DFT results

Calculations on Cu2ZnSnSe4 (I-42m) with PBE (remark: doubtful: it includes the strain energy of another functional's geometry) yield a formation energy of -0.4 eV per atom. In the lab, Cu2ZnSnSe4 (I-4) shows a formation enthalpy of -391.91 kJ/mol (298 K, calorimetry from elements).
Calculations on HfTi2TaN4 (P2/m) with PET-OMat-S (machine-learned potential) (remark: without LO-TO splitting) yield a highest zone-center phonon of 548 cm⁻¹.
Calculations on w-BN (P63mc) (+1.12% shear strain between [1-100] and [11-20]) with non-SCC DFTB (tight binding) (remark: without LO-TO splitting) yield a highest zone-center phonon of 963 cm⁻¹. Experimentally, unstrained BN (hexagonal, AA' stacking, P63/mmc) has a highest zone-centre phonon of 1367 cm⁻¹ (infrared spectroscopy).
Calculations on CsGeCl3 (R3m) with PBEsol yield a density of 3.511 g/cm³, a mean distance to the nearest neighbour of 2.688 Å, a lattice constant a of 7.453 Å and a mean distance from the Cl site to its 2 nearest neighbours of 2.644 Å. In experiments on CsGeCl3 (hexagonal), the density is 3.15 g/cm³ (298 K).
Calculations on Pd2EuPAs (P4mm, #99) with SevenNet-l3i5 (machine-learned potential) yield a lowest optical phonon at the zone centre (negative if imaginary) of 76.84 cm⁻¹.
Calculations on ScYAl2O6 (R32) (at 4.5 GPa) with PBEsol yield a theoretical smallest direct gap of 4.114 eV.
With r2SCAN, we obtain for GaNbO4 (Cmmm) a hole mass (harmonic mean over directions) of 1.756 m_e.
With r2SCAN, we obtain for Mn2Sb2Te5 (P-3m1, #164) (without spin polarization) (remark: doubtful: it includes the strain energy of another functional's geometry) an energy relative to the ferromagnetic start of 2736 meV per Mn atom.
Calculations on ordered In0.4Ga0.2Al0.4As (R3m, #160) ((11-20) biaxial strain, ε = -1%) with PBEsol yield a volume of 25 Å³ per atom.
With PBE+D3(BJ), we obtain for BiSbSe2Te (R3m, #160) a lattice constant a of 4.168 Å, a lattice constant c of 28.80 Å, a density of 7.087 g/cm³ and a mean distance to the nearest neighbour of 2.907 Å. As measured, BiSbSe2Te (R3m) has a = 4.16, c = 29.41 Å (powder XRD of crushed crystals).
With GFN1-xTB (tight binding), we obtain for NiCo3Si4 (R3, #146) a volume of 12 Å³ per atom.
Calculations on WHfSi2 (P4/mmm, #123) with PET-OMAD-S (machine-learned potential) (remark: without LO-TO splitting) yield a highest zone-center phonon of 325 cm⁻¹.
With PET-OMat-S (machine-learned potential), we obtain for Co2LaCeSi2 (P4mm, #99) (remark: without LO-TO splitting) a highest zone-center phonon of 359 cm⁻¹.
With r2SCAN, we obtain for AlB2P2As (P3m1, #156) a volume of 15 Å³ per atom.
With r2SCAN, we obtain for ordered LiGa0.5Al0.5O2 (C2/m, #12) an electron effective mass of 0.49 electron masses.
Calculations on WN (P63/mmc) (at 8 GPa) with r2SCAN (remark: doubtful: it includes the strain energy of another functional's geometry) yield an enthalpy relative to the WC type structure of -90.89 meV/atom.
With PBE, we obtain for ordered Hf0.5Zr0.5SiO4 (I-4m2, #119) a volume of 11 Å³ per atom.
Calculations on Ba2SnZrO6 (P4/mmm) with MACE-MPA-0 (machine-learned potential) yield a bulk modulus of 138 GPa.
With PBE, we obtain for ordered Mg0.375Zn0.625O (Pm, #6) a density of 4.466 g/cm³, a mean distance to the nearest neighbour of 1.991 Å, a lattice constant a of 7.729 Å, a lattice constant b of 3.295 Å, a lattice constant c of 7.729 Å and a β of the conventional cell of 94.45 °.
Calculations on BaAl2HfO6 (R32) with PBEsol yield a lowest optical phonon at the zone centre (negative if imaginary) of -238.5 cm⁻¹, a mean electronic relative permittivity of 4.735, a long-wavelength refractive index (mean over directions) of 2.176 and a birefringence (extraordinary less ordinary index) of 0.016.
Calculations on SiC3 (Imm2) (+2% uniaxial strain along [100]) with PBEsol yield a hole mass (harmonic mean over directions) of 0.530 m_e, an energy relative to the unstrained cell of 5.994 meV/atom and a uniaxial stress, positive in tension of 11.85 GPa.
With PBEsol, we obtain for LaRhGe3 (I4mm) a volume of 19 Å³ per atom.
Calculations on W2InAgO8 (P2, #3) with r2SCAN (remark: doubtful) yield a hole mass (harmonic mean over directions) of 2.187 m_e.
With PBE, we obtain for V2Nb2CN3 (Cm, #8) (-1% strain applied along the [001] axis) a lattice constant a of 10.13 Å, a lattice constant b of 3.066 Å, a lattice constant c of 5.238 Å, a density of 7.085 g/cm³, a mean distance to the nearest neighbour of 2.053 Å and a shortest distance from Nb to its first shell of neighbours of 2.058 Å.
With PBEsol, we obtain for AlYO3 (R32, #155) ((0001) biaxial strain, ε = +1%) an energy relative to the unstrained cell of 2.313 meV/atom and a mean in-plane stress, positive in tension of 3.416 GPa.
With r2SCAN, we obtain for V2TaC3 (P-6m2, #187) a density of states within about 0.4 eV of the Fermi level of 0.541 states/eV per atom.
With r2SCAN, we obtain for FeAgLi4O4 (Aea2, #41) a largest spin moment on one atom of 3.980 μB.
Calculations on ZrTi7Si8 (Amm2) (-1.6% biaxial strain in the (100) plane) with PBEsol yield a lattice constant a of 3.693 Å, a lattice constant b of 14.71 Å, a lattice constant c of 8.531 Å, a density of 4.664 g/cm³, a mean distance to the nearest neighbour of 2.591 Å and a shortest distance from Si to its first shell of neighbours of 2.534 Å.
With PBE, we obtain for TaPb2FeO6 (Fm-3m, #225) (remark: not the ground state; doubtful: the gap is so narrow that the bands may be inverted) a hole mass (harmonic mean over directions) of 0.697 m_e.
With PBEsol, we obtain for YGdN2 (P-6m2, #187) a bulk modulus of 134 GPa.
Calculations on MgCd2Br6 (P-3m1, #164) with WC yield a theoretical band gap of 1.7 eV.
Calculations on 4H-SiC (+2.4% strain applied along the [1-100] axis) with r2SCAN yield a mean electronic relative permittivity of 6.672. In experiments on unstrained SiC (4H, P63mc), the electronic permittivity is 6.78 (along c).